Calculated properties

compound  space group  case  lab value  method  remark  result
Hg2Zn2STe3  R3m  -  -  HSE06  -  calculated VBM–CBM gap 0.17 eV
yttrium zirconium phosphide YZrP2  C2/m  -  -  HSE06  -  calculated VBM–CBM gap 0.00 eV
yttrium vanadium sulfide YVS4  P-1  -  -  r2SCAN+D3(BJ)  -  cell volume per atom 24.3 Å³/atom
hexagonal MoTe2  -  -2% (0001) biaxial strain  unstrained MoTe2 (P63/mmc): volume 24.96 Å³/atom (diffraction)  rev-vdW-DF2  -  cell volume per atom 24.8 Å³/atom
lutetium zirconium oxide Lu2ZrO5  C2/c  -  -  WC  doubtful  harmonic average of the effective mass of holes over crystal directions 2.101 m₀
TaIrCo intermetallic  P63/mmc  -  -  PBEsol  -  calculated VBM–CBM gap 0.00 eV
MnTlAl2 intermetallic  I4/mmm  -  -  HISS  not the ground state; without LO-TO splitting  ω_max(Γ) 214 cm⁻¹
CuNiSn4 intermetallic  P4/mmm  -  -  HSE06  -  formation energy from the elements -0.05 eV/atom
RbAuSe  Cmcm  -  -  HSE06  -  calculated lowest direct bandgap 2.888 eV
manganese sulfide MnS2  R-3m  +3.6% (0001) biaxial strain  -  rVV10  -  net magnetic moment μ 0.99 μB/atom
Zn3Cd4S6Se  R3m  +0.5% (0001) biaxial strain  -  PBEsol  -  lowest Γ-point phonon frequency excluding acoustic modes (imaginary reported as negative) 24.63 cm⁻¹
indium gallium aluminum antimonide In2GaAlSb4  Cm  -  -  PBEsol  without LO-TO splitting  ω_max(Γ) 300 cm⁻¹